DFT results

Calculations on RhCo4 in R-3m with DFT (PBEsol) yield a cell length a of 2.535 Å, a lattice constant c of 30.39 Å, a ρ of 9.978 g/cm^3 and an avg. NN distance r_NN of 2.452 Å. With rev-vdW-DF2, we obtain for trigonal TiPtSe2Te2 in P-3m1, #164 (at a pressure of 1 GPa) a cell length a of 3.806 Å, a lattice constant c of 11.23 Å, a ρ of 7.734 g/cm^3, an avg. NN distance r_NN of 2.643 Å, a shortest Te–neighbor distance in the first coordination shell of 2.664 Å and a distance from tellurium to the furthest atom in its first coordination sphere of 2.664 Å. When unstrained GdCo5 (CaCu5 type, P6/mmm) is measured, the density is 8.828 g/cm³ (X-ray density). When unstrained GdCo5 (hexagonal, P6/mmm) is measured, a = 4.97, c = 3.97 Å. With DFT (PBE), we obtain for CaCu5-type GdCo5 (-1.5% strain applied along the [0001] axis) a cell length a of 4.959 Å, a lattice constant c of 3.895 Å, a ρ of 9.049 g/cm^3, an avg. NN distance r_NN of 2.491 Å, a shortest Co–neighbor distance in the first coordination shell of 2.417 Å and a distance from cobalt to the furthest atom in its first coordination sphere of 2.479 Å. With DFT (PBEsol), we obtain for tetragonal Cd2ZnN2 (cadmium zinc nitride) in I4/mmm, #139 (+1.5% strain applied along the [110] axis) a cell length a of 3.387 Å, a lattice constant c of 12.67 Å, a ρ of 7.274 g/cm^3, an avg. NN distance r_NN of 2.055 Å, a shortest Zn–neighbor distance in the first coordination shell of 1.838 Å and a distance from zinc to the furthest atom in its first coordination sphere of 1.838 Å. Measurements on V2O5 (α, Pmmn) at ambient pressure find a density of 3.4 g/cm³. Calculations on orthorhombic vanadia in Pbam, #55 (at a pressure of 10 GPa) with DFT (PBEsol) yield a cell length a of 6.095 Å, a unit-cell edge length b of 7.124 Å, a lattice constant c of 3.319 Å, a ρ of 4.191 g/cm^3 and an avg. NN distance r_NN of 1.708 Å. With DFT (PBE), we obtain for tetragonal MnGa2Ge (manganese gallium germanide) in P42/mnm, #136 a cell length a of 6.166 Å and a lattice constant c of 6.971 Å. Calculations on trigonal CaAlVO5 (calcium aluminum vanadium oxide) in P3121, #152 with PBE+U yield a cell length a of 7.079 Å and a lattice constant c of 7.935 Å. Experiment gives HgSO4 (Pmn21) a = 6.572, b = 4.778, c = 4.812 Å (diffraction, on the paper's own axes) and a density of 6.47 g/cm³. With DFT (PBEsol), we obtain for HgSO4 in Pmn21 a cell length a of 6.564 Å, a unit-cell edge length b of 4.820 Å, a lattice constant c of 4.871 Å, a ρ of 6.393 g/cm^3 and an avg. NN distance r_NN of 1.612 Å. Calculations on orthorhombic AlB2P3 in Cmcm, #63 (at a pressure of 2 GPa) with rev-vdW-DF2 yield a cell length a of 3.368 Å, a unit-cell edge length b of 18.27 Å, a lattice constant c of 6.538 Å, a ρ of 2.336 g/cm^3, an avg. NN distance r_NN of 1.911 Å and a shortest B–neighbor distance in the first coordination shell of 1.841 Å. Calculations on trigonal Zr4Al2CN in P-3m1, #164 with DFT (PBEsol) yield a cell length a of 3.263 Å, a lattice constant c of 14.35 Å, a ρ of 5.581 g/cm^3, an avg. NN distance r_NN of 2.444 Å, a shortest Al–neighbor distance in the first coordination shell of 2.986 Å and a distance from aluminum to the furthest atom in its first coordination sphere of 3.263 Å. Calculations on orthorhombic Pb2ZrGeO6 in Amm2, #38 (-3.6% (100) biaxial strain) with DFT (PBEsol) yield a cell length a of 7.822 Å, a unit-cell edge length b of 5.649 Å, a lattice constant c of 5.831 Å, a ρ of 8.691 g/cm^3, an avg. NN distance r_NN of 2.001 Å and a shortest Pb–neighbor distance in the first coordination shell of 2.462 Å. With PBE+U, we obtain for tetragonal Mn3Co9O16 (manganese cobalt oxide) in P-4m2, #115 a cell length a of 5.820 Å and a lattice constant c of 8.233 Å. With DFT (PBE), we obtain for CdHgO2 in P4/mmm (+2.4% biaxial strain in the (001) plane) a cell length a of 3.519 Å, a lattice constant c of 4.687 Å, a ρ of 9.870 g/cm^3, an avg. NN distance r_NN of 2.344 Å, a shortest O–neighbor distance in the first coordination shell of 2.344 Å and a distance from oxygen to the furthest atom in its first coordination sphere of 2.488 Å. With r2SCAN meta-GGA, we obtain for orthorhombic TiNiSi4 (titanium nickel silicide) in Amm2, #38 (at a pressure of 2.5 GPa) a cell length a of 3.570 Å, a unit-cell edge length b of 3.515 Å, a lattice constant c of 12.40 Å, a ρ of 4.673 g/cm^3, an avg. NN distance r_NN of 2.437 Å and a shortest Ni–neighbor distance in the first coordination shell of 2.416 Å. With DFT (PBE), we obtain for monoclinic NaLiTaNbO6 in C2, #5 a cell length a of 5.179 Å, a unit-cell edge length b of 9.744 Å, a lattice constant c of 5.373 Å, a ρ of 4.964 g/cm^3, an avg. NN distance r_NN of 2.005 Å and an angle between the a and c axes of the conventional cell of 99.45 deg. In the lab, TaN (P-62m) shows a = 5.191, c = 2.906 Å (ε, hexagonal) and a density of 14.3 g/cm³ (ε, hexagonal). With DFT (PBEsol), we obtain for ε-tantalum mononitride in P-62m, #189 a cell length a of 5.184 Å, a lattice constant c of 2.898 Å, a ρ of 14.40 g/cm^3 and an avg. NN distance r_NN of 2.078 Å. Calculations on EuPd2Ge2 in P4/nmm (at 8 GPa) with DFT (PBE) yield a cell length a of 4.241 Å, a lattice constant c of 10.14 Å, a ρ of 9.292 g/cm^3, an avg. NN distance r_NN of 2.614 Å, a shortest Pd–neighbor distance in the first coordination shell of 2.425 Å and a distance from palladium to the furthest atom in its first coordination sphere of 2.500 Å. With DFT (PBE), we obtain for orthorhombic TiVGe2 (titanium vanadium germanide) in Pmm2, #25 a cell length a of 2.941 Å, a unit-cell edge length b of 4.132 Å, a lattice constant c of 5.069 Å, a ρ of 6.579 g/cm^3 and an avg. NN distance r_NN of 2.661 Å. With rev-vdW-DF2, we obtain for monoclinic PdSeS in P21/c, #14 a cell length a of 5.757 Å, a unit-cell edge length b of 7.393 Å, a lattice constant c of 5.686 Å, a ρ of 5.968 g/cm^3, an avg. NN distance r_NN of 2.301 Å and an angle between the a and c axes of the conventional cell of 90.44 deg. Calculations on orthorhombic CdInGaSe4 (cadmium indium gallium selenide) in P222, #16 with r2SCAN meta-GGA yield a cell length a of 5.509 Å, a unit-cell edge length b of 5.833 Å, a lattice constant c of 6.040 Å, a ρ of 5.243 g/cm^3 and an avg. NN distance r_NN of 2.490 Å. Experimentally, unstrained TiO2 (P42/mnm) has a = 4.59, c = 2.96 Å (powder, X-ray diffraction). Experimentally, unstrained TiO2 (rutile, P42/mnm) has a density of 4.1 g/cm³ (powder). Calculations on rutile titania (+3.6% (001) biaxial strain) with DFT (PBEsol) yield a cell length a of 4.760 Å, a lattice constant c of 2.885 Å, a ρ of 4.058 g/cm^3, an avg. NN distance r_NN of 1.942 Å, a shortest Ti–neighbor distance in the first coordination shell of 1.942 Å and a distance from titanium to the furthest atom in its first coordination sphere of 2.066 Å. Calculations on PdAuSn8 in C222 (+0.8% uniaxial strain along [010]) with DFT (PBEsol) yield a cell length a of 6.468 Å, a unit-cell edge length b of 11.67 Å, a lattice constant c of 6.421 Å, a ρ of 8.585 g/cm^3, an avg. NN distance r_NN of 2.797 Å and a shortest Pd–neighbor distance in the first coordination shell of 2.789 Å. Calculations on monoclinic MnNiP2S6 in C2, #5 (-2.4% (001) biaxial strain) with rev-vdW-DF2 yield a cell length a of 5.742 Å, a unit-cell edge length b of 9.957 Å, a lattice constant c of 6.656 Å, a ρ of 3.346 g/cm^3, an avg. NN distance r_NN of 2.118 Å and a shortest S–neighbor distance in the first coordination shell of 2.031 Å. With r2SCAN meta-GGA, we obtain for Li5F3Cl2 in R-3m (at 3 GPa) a cell length a of 3.146 Å, a lattice constant c of 37.47 Å, a ρ of 2.522 g/cm^3 and an avg. NN distance r_NN of 2.158 Å. With DFT (PBE), we obtain for rhombohedral Fe5Mn3Pt2 intermetallic in R-3m, #166 a cell length a of 4.136 Å, a lattice constant c of 25.39 Å, a ρ of 11.05 g/cm^3 and an avg. NN distance r_NN of 2.444 Å. Calculations on tetragonal Co3NiSi8 (cobalt nickel silicide) in I4/mmm, #139 with DFT (PBEsol) yield a cell length a of 5.338 Å, a lattice constant c of 10.66 Å, a ρ of 5.033 g/cm^3, an avg. NN distance r_NN of 2.306 Å, a shortest Co–neighbor distance in the first coordination shell of 2.304 Å and a distance from cobalt to the furthest atom in its first coordination sphere of 2.304 Å. Calculations on monoclinic V3Hf2Ta3C8 (vanadium hafnium tantalum carbide) in Pm, #6 (+1% (100) biaxial strain) with DFT (PBE) yield a cell length a of 6.243 Å, a unit-cell edge length b of 4.472 Å, a lattice constant c of 7.063 Å, a ρ of 10.84 g/cm^3, an avg. NN distance r_NN of 2.150 Å and a shortest C–neighbor distance in the first coordination shell of 2.048 Å. Calculations on orthorhombic Ti2NbWCo8 intermetallic in Pmm2, #25 with DFT (PBEsol) yield a cell length a of 4.642 Å, a unit-cell edge length b of 4.642 Å, a lattice constant c of 6.571 Å, a ρ of 9.897 g/cm^3, an avg. NN distance r_NN of 2.435 Å and a shortest W–neighbor distance in the first coordination shell of 2.680 Å. Calculations on monoclinic HfTa2Nb2C5 (hafnium tantalum niobium carbide) in Cm, #8 (+0.8% (001) biaxial strain) with DFT (PBEsol) yield a cell length a of 9.971 Å, a unit-cell edge length b of 4.501 Å, a lattice constant c of 7.099 Å, a ρ of 11.53 g/cm^3, an avg. NN distance r_NN of 2.226 Å and a shortest Nb–neighbor distance in the first coordination shell of 2.220 Å. In experiments on unstrained ZrI4 (cubic, Pa-3), the density is 4.85 g/cm³. With PBE+D3(BJ), we obtain for monoclinic zirconium tetraiodide in C2/c, #15 (-0.75% (001) biaxial strain) a cell length a of 13.39 Å, a unit-cell edge length b of 8.200 Å, a lattice constant c of 7.068 Å, a ρ of 5.125 g/cm^3, an avg. NN distance r_NN of 2.779 Å and a shortest Zr–neighbor distance in the first coordination shell of 2.711 Å. With DFT (PBEsol), we obtain for trigonal TaMoN2 (tantalum molybdenum nitride) in P-3m1, #164 a cell length a of 2.864 Å, a lattice constant c of 5.731 Å, a ρ of 12.44 g/cm^3, an avg. NN distance r_NN of 2.183 Å, a shortest Ta–neighbor distance in the first coordination shell of 2.197 Å and a distance from tantalum to the furthest atom in its first coordination sphere of 2.197 Å. Calculations on rhombohedral MgZnO2 (magnesium zinc oxide) in R-3m, #166 with r2SCAN meta-GGA yield a cell length a of 3.000 Å, a lattice constant c of 14.63 Å, a ρ of 5.315 g/cm^3 and an avg. NN distance r_NN of 2.107 Å.